Simulation summary

Experiment gives unstrained GaN (P63mc) a highest zone-centre phonon of 692 cm⁻¹ (300 K, inelastic x-ray scattering). SevenNet-0 (machine-learned potential) gives wurtzite gallium nitride [P6_3mc] (ε_biax = +1.2% in the (0001) plane) (remark: without LO-TO splitting) a highest phonon wavenumber at q = 0 (without LO–TO splitting) of 629 cm⁻¹.
PET-OMat-S (machine-learned potential) predicts that Co3IrRu3 [P3m1] (remark: without LO-TO splitting) has a highest phonon wavenumber at q = 0 (without LO–TO splitting) of 278 cm⁻¹.
rigid-ion Morse (force field) gives TiZr2SiO8 [I-4] (remark: without LO-TO splitting) a highest phonon wavenumber at q = 0 (without LO–TO splitting) of 886 cm⁻¹.
GFN1-xTB (tight binding) predicts that MoNi6Si6 [P6/mmm] (remark: without LO-TO splitting) has a highest phonon wavenumber at q = 0 (without LO–TO splitting) of 394 cm⁻¹.
SevenNet-l3i5 (machine-learned potential) gives NbTaY2O8 [C2] (remark: without LO-TO splitting) a highest phonon wavenumber at q = 0 (without LO–TO splitting) of 786 cm⁻¹.
PET-MAD-S 1.6 (machine-learned potential) gives Li3InH8N4 [I-4] (remark: without LO-TO splitting) a highest phonon wavenumber at q = 0 (without LO–TO splitting) of 3495 cm⁻¹.
PET-OMat-S (machine-learned potential) gives SbB2N3 [C2/m] (remark: doubtful: it relaxed to a cell whose proportions differ from the given one's by over 8%; without LO-TO splitting) a highest phonon wavenumber at q = 0 (without LO–TO splitting) of 1259 cm⁻¹.
Measurements on unstrained GaInP2 (alloy, F-43m) find a highest zone-centre phonon of 372 cm⁻¹ (infrared transmission). PBE predicts that GaInP2 [P3m1] (ε_biax = +3% in the (0001) plane) (remark: without LO-TO splitting) has a highest phonon wavenumber at q = 0 (without LO–TO splitting) of 342 cm⁻¹.
PET-MAD-S 1.6 (machine-learned potential) predicts that NbTaN2 [P3m1] (remark: without LO-TO splitting) has a highest phonon wavenumber at q = 0 (without LO–TO splitting) of 700 cm⁻¹.
As measured, unstrained SiC (3-layer polytype, F-43m) has a highest zone-centre phonon of 795 cm⁻¹ (Raman). PBE gives 4H-silicon carbide [P6_3mc] (biaxially strained by +1.5% in the (0001) plane, cell otherwise fixed) (remark: without LO-TO splitting) a highest phonon wavenumber at q = 0 (without LO–TO splitting) of 876 cm⁻¹.
PBEsol predicts that a sheet of ReSeTe (remark: without LO-TO splitting) has a highest phonon wavenumber at q = 0 (without LO–TO splitting) of 253 cm⁻¹.
Experimentally, InN (F-43m) has a highest zone-centre phonon of 457 cm⁻¹ (film, Raman scattering). PBE predicts that InN [F-43m] (+2% uniaxial strain along [111], other dimensions held) (remark: without LO-TO splitting) has a highest phonon wavenumber at q = 0 (without LO–TO splitting) of 425 cm⁻¹.
PBEsol gives SnSi5Ge6 [C2] (ε_biax = +1% in the (010) plane) (remark: without LO-TO splitting) a highest phonon wavenumber at q = 0 (without LO–TO splitting) of 396 cm⁻¹.
PBEsol gives CdMgS2 [R3m] (ε_biax = -2% in the (0001) plane) (remark: without LO-TO splitting) a highest phonon wavenumber at q = 0 (without LO–TO splitting) of 343 cm⁻¹.
revPBE predicts that SnCsClI2 [Pmmm] (remark: without LO-TO splitting) has a highest phonon wavenumber at q = 0 (without LO–TO splitting) of 102 cm⁻¹.
r2SCAN predicts that Rh2O3 [R-3c] (+1.6% biaxial strain in the (0001) plane) (remark: without LO-TO splitting) has a highest phonon wavenumber at q = 0 (without LO–TO splitting) of 610 cm⁻¹.
PET-OMat-S (machine-learned potential) gives B2 RuAl (remark: without LO-TO splitting) a highest phonon wavenumber at q = 0 (without LO–TO splitting) of 305 cm⁻¹.
PBE gives In2PSb [P3m1] (remark: without LO-TO splitting) a highest phonon wavenumber at q = 0 (without LO–TO splitting) of 279 cm⁻¹.
PBEsol gives a sheet of CuSe (on the lattice of FeSe) (remark: without LO-TO splitting) a highest phonon wavenumber at q = 0 (without LO–TO splitting) of 237 cm⁻¹.
PET-OMAD-S (machine-learned potential) gives AlInY6N8 [C2/m] (uniaxially strained by +1.5% along [100], zero transverse strain) (remark: without LO-TO splitting) a highest phonon wavenumber at q = 0 (without LO–TO splitting) of 593 cm⁻¹.
PBE gives TiSi2O6 [C2] (ε_biax = -0.75% in the (001) plane) (remark: without LO-TO splitting) a highest phonon wavenumber at q = 0 (without LO–TO splitting) of 1083 cm⁻¹.
In the lab, ZnO (P63mc) shows a highest zone-centre phonon of 551.7 cm⁻¹ (single crystal, 10 K, inelastic neutron scattering). PBEsol predicts that B4 zinc oxide (remark: without LO-TO splitting) has a highest phonon wavenumber at q = 0 (without LO–TO splitting) of 531 cm⁻¹.
In the lab, unstrained ZnTe (zinc blende, F-43m) shows a highest zone-centre phonon of 177 cm⁻¹ (single crystal, 300 K, off-resonance Raman). PBE predicts that sphalerite zinc telluride (biaxially strained by +2% in the (111) plane, cell otherwise fixed) (remark: without LO-TO splitting) has a highest phonon wavenumber at q = 0 (without LO–TO splitting) of 161 cm⁻¹.
EAM (force field) gives PdCo2Fe2 [R3m] (remark: without LO-TO splitting) a highest phonon wavenumber at q = 0 (without LO–TO splitting) of 281 cm⁻¹.
SevenNet-l3i5+D3(BJ) (machine-learned potential) predicts that CsNaO8I2 [R-3m] (remark: without LO-TO splitting) has a highest phonon wavenumber at q = 0 (without LO–TO splitting) of 837 cm⁻¹.
PBE gives Ga2CaAs2 [R-3m] (-1% [11-20] uniaxial strain) (remark: without LO-TO splitting) a highest phonon wavenumber at q = 0 (without LO–TO splitting) of 264 cm⁻¹.
PBEsol gives GeSiS4 [I-4] (remark: without LO-TO splitting) a highest phonon wavenumber at q = 0 (without LO–TO splitting) of 523 cm⁻¹.
Experimentally, RbBr (Fm-3m) has a highest zone-centre phonon of 88 cm⁻¹ (film, far-infrared transmission). PBEsol gives RbBr (rubidium bromide) [Pm-3m] (remark: without LO-TO splitting) a highest phonon wavenumber at q = 0 (without LO–TO splitting) of 75 cm⁻¹.
BLYP predicts that half-Heusler yttrium palladium bismuthide [F-43m] (+3% [110] uniaxial strain) (remark: without LO-TO splitting) has a highest phonon wavenumber at q = 0 (without LO–TO splitting) of 138 cm⁻¹.
Experimentally, unstrained GaAs (F-43m) has a highest zone-centre phonon of 267.5 cm⁻¹ (zone-centre TO phonon). GFN1-xTB (tight binding) gives ZB gallium arsenide (under +2.25% shear between [110] and [001]) (remark: without LO-TO splitting) a highest phonon wavenumber at q = 0 (without LO–TO splitting) of 218 cm⁻¹.
SevenNet-0 (machine-learned potential) gives Ge2HfTiO6 [Fm-3m] (remark: without LO-TO splitting) a highest phonon wavenumber at q = 0 (without LO–TO splitting) of 924 cm⁻¹.
PBEsol gives Al3P2As [Imm2] (-2.25% [001] uniaxial strain) (remark: without LO-TO splitting) a highest phonon wavenumber at q = 0 (without LO–TO splitting) of 435 cm⁻¹.